DFT results

- Ti2HfCN2 [I4mm, No. 107]: GGA-PBEsol near-Fermi-level density of states (DOS, window half-width ≈ 0.2 eV) 0.322 states/eV per atom
- Zr3Co3Ge2Si [P-6]: GGA-PBEsol near-Fermi-level density of states (DOS, window half-width ≈ 0.2 eV) 0.721 states/eV per atom, spin polarization near the Fermi level 4.67 %, maximum local spin moment 0.199 μB
- TiNbGa2 [Pmmm], -2.25% biaxial strain in the (001) plane, other dimensions held: DFT-LDA near-Fermi-level density of states (DOS, window half-width ≈ 0.2 eV) 0.460 states/eV per atom, average vF 4.969 10⁵ m/s, energy difference ΔE with respect to the unstrained lattice 19.68 meV per atom, average in-plane normal stress (+ tensile, − compressive) -9.281 GPa
- TiWN2 [R-3m, No. 166]: WC near-Fermi-level density of states (DOS, window half-width ≈ 0.2 eV) 0.538 states/eV per atom, average vF 5.895 10⁵ m/s
- CrMoN2 [P-3m1, No. 164], -1.5% isotropic strain within the (11-20) plane: GGA-PBE (remark: doubtful) near-Fermi-level density of states (DOS, window half-width ≈ 0.2 eV) 0.669 states/eV per atom, average vF 4.373 10⁵ m/s, energy difference ΔE with respect to the unstrained lattice 10.06 meV per atom, average in-plane normal stress (+ tensile, − compressive) -11.76 GPa
- CrTaC2 [P4/mmm, No. 123]: rSCAN near-Fermi-level density of states (DOS, window half-width ≈ 0.2 eV) 0.212 states/eV per atom, average vF 5.926 10⁵ m/s, spin polarization near the Fermi level 21.00 %, maximum local spin moment 2.581 μB
- HgZnAl6 [P4/mmm], +2.4% biaxial strain in the (110) plane, other dimensions held: GGA-PBEsol near-Fermi-level density of states (DOS, window half-width ≈ 0.2 eV) 0.389 states/eV per atom, average in-plane normal stress (+ tensile, − compressive) 3.609 GPa
- WPt3 [I4/mmm, No. 139], biaxially strained by -2.25% in the (001) plane, cell otherwise fixed: r2SCAN meta-GGA near-Fermi-level density of states (DOS, window half-width ≈ 0.2 eV) 0.575 states/eV per atom, average vF 5.158 10⁵ m/s, energy difference ΔE with respect to the unstrained lattice 34.65 meV per atom, average in-plane normal stress (+ tensile, − compressive) -17.41 GPa
- NbSSe, nanosheet, uniaxial strain of +1.5% in the sheet plane, transverse to the shortest primitive vector: GGA-PBE near-Fermi-level density of states (DOS, window half-width ≈ 0.2 eV) 0.907 states/eV per atom, energy difference ΔE with respect to the unstrained lattice 2.081 meV per atom, uniaxial stress as force per unit width (positive for tension) 1.278 N/m
- Cd3SeTe2 [P-3m1, No. 164]: GGA-PBE (remark: doubtful) near-Fermi-level density of states (DOS, window half-width ≈ 0.2 eV) 0.354 states/eV per atom
- Ti3NbN4 [Cmmm, No. 65]: optB88-vdW near-Fermi-level density of states (DOS, window half-width ≈ 0.2 eV) 0.426 states/eV per atom
- CrMnSi2 [Pmn21, No. 31], in the unit cell of TiMnSi2: DFT-LDA (remark: doubtful) near-Fermi-level density of states (DOS, window half-width ≈ 0.2 eV) 0.823 states/eV per atom, spin polarization near the Fermi level -1.03 %
- Hf3NiSi4 [Pm]: GGA-PBE near-Fermi-level density of states (DOS, window half-width ≈ 0.2 eV) 0.454 states/eV per atom
- L21 LaAg2In, biaxially strained by +3% in the (110) plane, cell otherwise fixed: GGA-PBEsol near-Fermi-level density of states (DOS, window half-width ≈ 0.2 eV) 0.429 states/eV per atom, average vF 5.865 10⁵ m/s, energy difference ΔE with respect to the unstrained lattice 18.77 meV per atom, average in-plane normal stress (+ tensile, − compressive) 4.244 GPa
- Fe2Pt3Pd3 [P4mm, No. 99]: PW91 near-Fermi-level density of states (DOS, window half-width ≈ 0.2 eV) 0.982 states/eV per atom, spin polarization near the Fermi level -40.28 %, maximum local spin moment 3.205 μB
- MoFeGa2Ge2 [P-4m2], +0.8% uniaxial strain along [100]: DFT-LDA near-Fermi-level density of states (DOS, window half-width ≈ 0.2 eV) 0.791 states/eV per atom, spin polarization near the Fermi level -13.13 %, maximum local spin moment 1.448 μB, energy difference ΔE with respect to the unstrained lattice 0.238 meV per atom, uniaxial stress (tension positive) 0.642 GPa
- Ni6BAs2 [P-62m, No. 189], in the unit cell of Ni6BSi2: RPBE near-Fermi-level density of states (DOS, window half-width ≈ 0.2 eV) 0.189 states/eV per atom
- D022 TaAl3 [I4/mmm]: GGA-PBE near-Fermi-level density of states (DOS, window half-width ≈ 0.2 eV) 0.155 states/eV per atom, average vF 3.497 10⁵ m/s
- β-WB, under 10 GPa pressure: r2SCAN meta-GGA near-Fermi-level density of states (DOS, window half-width ≈ 0.2 eV) 0.360 states/eV per atom, average vF 7.230 10⁵ m/s, melting point 3043 K; vs experimental value: WB (Cmcm) at ambient pressure: melting point 2938 K (polycrystal, Pirani technique under helium)
- TaNbSe2Te2 [P-6m2, No. 187]: r2SCAN meta-GGA near-Fermi-level density of states (DOS, window half-width ≈ 0.2 eV) 0.981 states/eV per atom
- LaIn3 [Pm-3m, No. 221]: GGA-PBE near-Fermi-level density of states (DOS, window half-width ≈ 0.2 eV) 0.508 states/eV per atom, Hill-averaged shear modulus GH 27.12 GPa, isotropic Young's modulus in the Voigt–Reuss–Hill (VRH) scheme 68.79 GPa, elastic stiffness constant C11 82.68 GPa, elastic stiffness constant C12 32.89 GPa, elastic stiffness constant C44 28.71 GPa
- WTiO4 [Cmmm, No. 65]: r2SCAN meta-GGA near-Fermi-level density of states (DOS, window half-width ≈ 0.2 eV) 0.592 states/eV per atom
- YAlB2N4 [P-6m2, No. 187]: rev-vdW-DF2 near-Fermi-level density of states (DOS, window half-width ≈ 0.2 eV) 0.253 states/eV per atom
- CdSnSe2 [P4mm, No. 99]: DFT-LDA near-Fermi-level density of states (DOS, window half-width ≈ 0.2 eV) 0.266 states/eV per atom, average vF 4.383 10⁵ m/s
- ordered Sn0.5Ge0.3Si0.2 [Cm, No. 8]: PBE+D3(BJ) (remark: doubtful) near-Fermi-level density of states (DOS, window half-width ≈ 0.2 eV) 0.065 states/eV per atom
- B2 AuZn [Pm-3m], at 10 GPa: GGA-PBE near-Fermi-level density of states (DOS, window half-width ≈ 0.2 eV) 0.224 states/eV per atom, average vF 15.40 10⁵ m/s
- RuRhGa2 [Fm-3m, No. 225], in the unit cell of RuCoGa2: WC near-Fermi-level density of states (DOS, window half-width ≈ 0.2 eV) 0.254 states/eV per atom, average vF 8.482 10⁵ m/s
- CaBe2Ge2-type SrPd2Sb2: GGA-PBEsol near-Fermi-level density of states (DOS, window half-width ≈ 0.2 eV) 0.472 states/eV per atom
- VNbCN [R3m, No. 160]: r2SCAN+rVV10 near-Fermi-level density of states (DOS, window half-width ≈ 0.2 eV) 0.419 states/eV per atom, average vF 4.596 10⁵ m/s
- HfTa3NbC5 [Imm2]: GGA-PBE near-Fermi-level density of states (DOS, window half-width ≈ 0.2 eV) 0.289 states/eV per atom
- B2 NiAl [Pm-3m, No. 221]: r2SCAN meta-GGA near-Fermi-level density of states (DOS, window half-width ≈ 0.2 eV) 0.396 states/eV per atom, average vF 7.630 10⁵ m/s
- TiW3CN3 [P3m1, No. 156]: GGA-PBE near-Fermi-level density of states (DOS, window half-width ≈ 0.2 eV) 0.443 states/eV per atom